First-principles data

## tetragonal caesium tetrachloropalladate(II) (P4/mmm)
r2SCAN+rVV10 results
magnetization M: 0.00 Bohr magnetons per atom

## monoclinic NbO$_{6}$Re (C2)
HSE results
theoretical minimum direct band gap: 2.72 eV

## calcite-type aluminium orthoborate (R$\bar{3}$c)
r²SCAN results
theoretical band gap E$_{g}$: 6.91 eV

## hexagonal Bi$_{2}$CsPd$_{3}$ (P6/mmm)
r2SCAN+rVV10 results
ρ$_{calc}$: 9.27 g/cm³
ΔE vs. competing phases: 150 meV per atom
atomisation energy per atom: 3.42 eV atom⁻¹
total density of states (TDOS) at E$_{F}$: 0.42 per eV per atom

## ThCr2Si2-type KNi$_{2}$Se$_{2}$
GGA-PBE results
average volume per atom: 20.5 Å³ per atom
experimental value: volume 20.49 Å³/atom (diffraction)

## cubic IrLaSi (P2$_{1}$3)
r²SCAN results
ρ$_{calc}$: 9.06 g/cm³
ΔE vs. competing phases: -68 meV per atom
atomisation energy per atom: 6.33 eV atom⁻¹
total density of states (TDOS) at E$_{F}$: 0.30 per eV per atom

## orthorhombic ordered RhSn$_{0.5}$Ge$_{0.5}$ (Pmmn), no spin
r²SCAN results
formation energy per atom: -0.54 eV atom⁻¹

## hexagonal NbPbSe$_{2}$ (P$\bar{6}$m2)
r2SCAN+rVV10 results
ρ$_{calc}$: 7.85 g/cm³
ΔE vs. competing phases: -17 meV per atom
atomisation energy per atom: 4.66 eV atom⁻¹
total density of states (TDOS) at E$_{F}$: 0.45 per eV per atom

## orthorhombic cuprous sulfate (Fddd)
r²SCAN results
magnetization M: 0.00 Bohr magnetons per atom

## Ba2ZnUO6 (Fm-3m)
HSE results
theoretical minimum direct band gap: 3.62 eV

## orthorhombic AgLi$_{3}$O$_{2}$ (Ibam)
DD-r2SCANH with spin-orbit coupling results
bandgap difference (lowest direct − fundamental, DD-r2SCANH): 0.47 eV

## CuSiBS4 (I-4)
r2SCAN+rVV10 results
average volume per atom: 16.6 Å³ per atom

## magnesium aluminum oxide spinel (Fd$\bar{3}$m)
r2SCAN+rVV10 results
theoretical minimum direct band gap: 6.20 eV

## orthorhombic indium oxide chloride (Pmmn)
HSE results
theoretical band gap E$_{g}$: 4.01 eV

## (331)-oriented cubic LiOsY$_{2}$ surface (Fm$\bar{3}$m)
r2SCAN+rVV10 results
surface energy: 1.26 J m⁻²

## orthorhombic Ba$_{2}$CuFeO$_{5}$ (Pmmm)
r2SCAN+U results
ρ$_{calc}$: 6.37 g/cm³
ΔE vs. competing phases: 31 meV per atom
total density of states (TDOS) at E$_{F}$: 0.14 per eV per atom